Crystal	Space group	Case	Method	Theoretical smallest direct gap [eV]	expt.
chalcopyrite CuInS₂	#122	(001)-plane biaxial strain: +1%	GW (G₀W₀@HSE06)	1.001	unstrained CuInS2 (tetragonal, I-42d): band gap 1.5 eV (direct)
Ga₂O₃	#160	(0001)-plane biaxial strain: -1%	HSE06 hybrid DFT	3.897	unstrained Ga2O3 (β, C2/m): smallest direct gap 4.9 eV (ARPES)
ZrF₄	#70	constrained to the PtF₄ lattice	HSE06 hybrid DFT	7.790	-
gurimite (Ba₃V₂O₈)	-	+1.5% axial strain in the [11̄00] direction	r2SCAN meta-GGA	4.338	unstrained Ba3V2O8 (R-3m): band gap 3.57 eV (powder, UV-vis diffuse reflectance)
Ga4P3Sb	P-43m	-	HSE06 hybrid DFT	1.104	-
Na₂ThAs₂	#164	-	HSE06 hybrid DFT	2.091	-
ScAl₃N₄	#156	-	vdW-DF2	2.957	-
Li2SiS3	Cc	-	evGW0@r²SCAN	5.230	-
AgCd₂AlTe₄	#121	(001)-plane biaxial strain: -1.5%	DD-RSH-CAM	2.033	-
MoBr₆	#148	pressurized to 4 GPa	HSE06 hybrid DFT	0.431	-
Rb₄HCl₂Br	#10	-1% axial strain in the [100] direction	B1WC	4.844	-
Na₄TlI₅	#71	-	HSE06 hybrid DFT	3.857	-
HfSSe	#156	pressurized to 4 GPa	HSE06+D3(BJ)	1.704	-
wurtzite GaP	#186	pressurized to 1 GPa	WC	1.303	GaP (P63mc): band gap 2.19 eV (nanostructure, film, 10 K, photoluminescence excitation)
GeBiTe₃	#148	+3% axial strain in the [11̄00] direction	r²SCAN+D3(BJ)	0.541	-
Au₂SiS₃	#36	-	HSE06 hybrid DFT	2.396	-